| Compound | Space group | System | Method | Computed energy gap [eV] | observed |
|---|---|---|---|---|---|
| trigonal Sr3Ti2ZrO9 (strontium titanium zirconium oxide) | P-3m1, No. 164 | +1.2% biaxial strain in the (0001) plane | DFT-HSE06 | 3.60 | - |
| K2InBiCl6 | R3 | +2.25% shear strain between [11-20] and [0001] | DFT-HSE06 | 3.08 | - |
| cubic cobalt sulfarsenide | P213, No. 198 | - | PBEsol+DMFT | 0.90 | CoAsS (cobaltite, Pca21): band gap = 0.75 eV (298 K) |
| BaGeP2 | I-42d | - | evGW0@r2SCAN | 1.29 | - |
| alpha-vanadium pentoxide | - | +1.5% biaxial strain in the (100) plane | DFT-HSE06 | 3.51 | unstrained V2O5 (orthorhombic layered (Pmmn)): optical gap = 2.38 eV (optical reflectance) |
| orthorhombic KNaAu2Se2 (potassium sodium gold selenide) | Amm2, No. 38 | - | QSGW | 3.39 | - |
| orthorhombic Al4PAsSb2 | Pmm2, No. 25 | - | DFT-HSE06 | 1.62 | - |
| rhombohedral PbAs2Te4 | R-3m, No. 166 | on the lattice of GeAs2Te4 | optB88-vdW | 0.35 | - |
| trigonal Ba4B2O6BrCl | P3m1, No. 156 | - | DFT-HSE06 | 4.86 | - |
| Au3PSe4 | Pmn21 | - | LAK | 0.69 | - |
| hexagonal Ta4AuC2P | P-6m2, No. 187 | - | DFT (LDA) | 0.00 | - |
| orthorhombic Sc3GeSe2 | Immm, No. 71 | -3% uniaxial strain along [100] | HSE12 | 0.00 | - |
| SrAl2S4 | I422 | +0.8% biaxial strain in the (110) plane | GW (G₀W₀@r2SCAN) | 5.75 | - |
| triclinic Zn2Ge2P2SbAs | P1, No. 1 | +0.8% biaxial strain in the (001) plane | DD-RSH-CAM+SOC | 1.03 | - |
| Mg3VO4 | P2/c | -3.6% biaxial strain in the (100) plane, other dimensions held | mTASK | 3.50 | - |
| GaAl3PAs3 | R3m | - | GW (G₀W₀@HSE06) | 2.27 | - |